BaHfSiO5 (C2/c)
functional: r²SCAN
volume: 14.2 Å³/atom

AlB₂N₃ (I4̄m2, No. 119), at 1.5 GPa
functional: LAK
volume: 7.3 Å³/atom

ordered Si₀.₅Ge₀.₅ (Pmna, No. 53)
functional: LDA
volume: 20.6 Å³/atom

Ga4Al3PAs6 (R3m)
functional: MACE-MPA-0 (machine-learned potential)
volume: 23.1 Å³/atom

ScW5 (Cmmm)
functional: PET-OMAD-S (machine-learned potential)
volume: 16.1 Å³/atom

YInP₂O₈ (I4̄m2, No. 119)
functional: r²SCAN
volume: 11.5 Å³/atom

Mg₃CdTeS₃ (R3m, No. 160), +0.5% strain applied along the [112̄0] axis
functional: PBEsol
volume: 25.4 Å³/atom

CaAuZn₂Si (I4mm, No. 107)
functional: rMS-RPBEl
volume: 19.0 Å³/atom

TiRu₂Sb (P4/mmm, No. 123)
functional: r²SCAN
volume: 15.5 Å³/atom

NaAlS₂ (P3̄m1, No. 164)
functional: PET-MAD-S 1.6 (machine-learned potential)
volume: 18.0 Å³/atom

In₂AlN₃ (Cmc2₁, No. 36)
functional: PBEsol
volume: 13.5 Å³/atom

CoB₂ (P6₃/mmc, No. 194)
functional: r²SCAN
volume: 7.6 Å³/atom

BaPdZnAl (R3m, No. 160)
functional: rev-vdW-DF2
volume: 24.9 Å³/atom

monoclinic BaBiO₃ (C2/m, No. 12)
functional: PBEsol
volume: 16.4 Å³/atom
measured: volume = 16.51 Å³/atom (diffraction)

rutile SnO₂ (P4₂/mnm, No. 136), +0.75% isotropic strain within the (100) plane
functional: HSE06
volume: 12.1 Å³/atom
measured: unstrained SnO2 (P42/mnm): volume = 11.92 Å³/atom (diffraction)

BaLaZn₃In (P3m1, No. 156)
functional: r²SCAN+SOC
volume: 27.2 Å³/atom